{"compound": "tetragonal SnS2", "space_group": "I4/m", "method": "DFT-PBEsol", "remark": "doubtful: the gap is so narrow that the bands may be inverted", "me* [mₑ]": 0.16}
{"compound": "B1 AgCl", "method": "DFT-PBEsol", "static relative permittivity": 12, "experiment": "static permittivity = 12.3 (at 2 MHz)"}
{"compound": "cubic CrCoCuPb", "space_group": "F-43m", "method": "MACE-MPA-0 (machine-learned potential)", "atomic volume [Å³ per atom]": 15}
{"compound": "monoclinic WGeSiS6", "space_group": "P2", "method": "DFT-PBE", "hole effective mass (harmonic mean over directions) [mₑ]": 0.724}
{"compound": "monoclinic ZrHf2N4", "space_group": "Pm", "method": "PET-OMat-S (machine-learned potential)", "remark": "without LO-TO splitting", "highest Γ-point phonon frequency [cm^-1]": 832}
{"compound": "GeSiO4", "space_group": "F-43m", "method": "DFT-PBE", "remark": "without LO-TO splitting", "highest Γ-point phonon frequency [cm^-1]": 1122}
{"compound": "GaAlAsSb", "space_group": "R3m", "system": "+2% uniaxial strain along [0001]", "method": "HSE06@PBE", "computed smallest direct gap [eV]": 0.930}
{"compound": "monoclinic Si5C3", "space_group": "Pm", "system": "pressurized to 6 GPa", "method": "GFN1-xTB (tight binding)", "atomic volume [Å³ per atom]": 12}
{"compound": "cubic ErGa3", "space_group": "Pm-3m", "system": "pressurized to 5 GPa", "method": "DFT-PBEsol", "net magnetization [μ_B/atom]": 0.6}
{"compound": "orthorhombic AuPb2Sn2", "space_group": "Ccc2", "method": "DFT (LDA)", "near-Fermi-level density of states (DOS, window half-width ≈ 0.2 eV) [states/eV per atom]": 0.518}
{"compound": "monoclinic NiAl", "space_group": "C2/m", "system": "under biaxial strain of -1% in the (010) plane", "method": "EAM (force field)", "atomic volume [Å³ per atom]": 12, "experiment": "unstrained NiAl (Pm-3m): volume = 11.96 Å³/atom (diffraction)"}
{"compound": "CaZn3O4", "space_group": "Amm2", "method": "rigid-ion Morse (force field)", "remark": "without LO-TO splitting", "highest Γ-point phonon frequency [cm^-1]": 714}
{"compound": "wurtzite ZnSe", "method": "PET-MAD-S 1.6+D3(BJ) (machine-learned potential)", "lowest q = 0 optical phonon frequency ν_opt (minus sign if imaginary) [cm^-1]": 53.45}
{"compound": "monoclinic Ag2CuO3", "space_group": "C2/c", "system": "+4.5% uniaxial deformation along [100], cell otherwise fixed", "method": "DFT-PBEsol", "computed band gap Eg [eV]": 0.0}
{"compound": "tetragonal Hf2SnSiO8", "space_group": "I-4m2", "system": "+2.4% uniaxial deformation along [110], cell otherwise fixed", "method": "PET-OMAD-S (machine-learned potential)", "strain energy [meV atom⁻¹]": 5.274, "uniaxial normal stress (compression negative) [GPa]": 5.852}
{"compound": "rhombohedral Y3LaO6", "space_group": "R3", "method": "rSCAN", "remark": "doubtful: it includes the strain energy of another functional's geometry", "E_form [eV per atom]": -3.9}
{"compound": "monoclinic LuScTa2O8", "space_group": "P2", "system": "-3% [001] uniaxial strain", "method": "DFT-PBEsol", "strain energy [meV atom⁻¹]": 7.238, "uniaxial normal stress (compression negative) [GPa]": -6.284}
{"compound": "MoSe2", "system": "2D slab", "method": "HSE03", "ionisation energy [eV]": 5.6}
{"compound": "trigonal CsTlHfF6", "space_group": "P3m1", "method": "WC", "compression modulus [GPa]": 32}
{"compound": "beta-TaNO", "system": "-3.6% uniaxial deformation along [001], cell otherwise fixed", "method": "PBE0@PBE", "computed smallest direct gap [eV]": 3.958, "experiment": "unstrained TaNO (P21/c): smallest direct gap = 2.67 eV (powder, optical)"}
{"compound": "Pt3NiGeSi3", "space_group": "Pm", "system": "+1.6% biaxial strain in the (001) plane, other dimensions held", "method": "DFT-PBE", "mean NN distance [Å]": 2.410, "distance from platinum to the closest atom in its first coordination shell [Å]": 2.374, "d_max from Pt to its first coordination shell [Å]": 3.027}
{"compound": "In2AlP2Sb", "space_group": "Imm2", "method": "DFT-PBEsol", "E_form [eV per atom]": -0.2}
{"compound": "Ni3Sn2Sb2", "space_group": "Cm", "method": "DFT-PBEsol", "E_form [eV per atom]": -0.2}
{"compound": "cubic ZrCoP", "space_group": "F-43m", "method": "DFT-HSE06", "computed band gap Eg [eV]": 2.0}